Computed values

formula, space group, case, functional, volume [Å³ per atom], experiment
ordered AlAs₀.₅P₀.₅, "P3m1, #156", "P3m1 chemical order, 33% hetero-pairs", LDA, 21.3, -
Co₂NiSn, "Fm-3m, #225", -, LDA, 12.2, -
BaNiS₂, "P4/nmm, #129", uniaxially strained by +2% along [001], PET-MAD-S 1.6 (machine-learned potential), 21.9, unstrained BaNiS2 (P4/nmm): volume 21.82 Å³/atom (diffraction)
SnGeBi₄Se₈, "C2/m, #12", -, GFN1-xTB (tight binding), 24.2, -
CrFeB₄, "P-6m2, #187", uniaxially strained by -1% along [1-100], GGA-PBEsol, 7.7, -
AlGaPAs, Pmc21, at 0.5 GPa, CHGNet 0.3.0 (machine-learned potential), 21.9, -
AlSb (aluminum antimonide), "F-43m, #216", -, GGA-PBEsol, 29.3, volume 28.86 Å³/atom (diffraction)
Al3BN4, P3m1, -, GGA-PBE, 9.5, -
NaBaTiBiO₆, "F-43m, #216", at p = 12 GPa, CHGNet 0.3.0 (machine-learned potential), 12.8, -
ordered AlP₀.₇₅As₀.₂₅, "P-4m2, #115", -, GGA-PBEsol, 21.1, -
A15 Nb₃Pb, -, -, GGA-PBEsol, 18.6, volume 18.30 Å³/atom (diffraction)
Nb₂MoRu₉, "P4/mmm, #123", -3% biaxial strain parallel to (110), PET-OMat-S (machine-learned potential), 14.1, -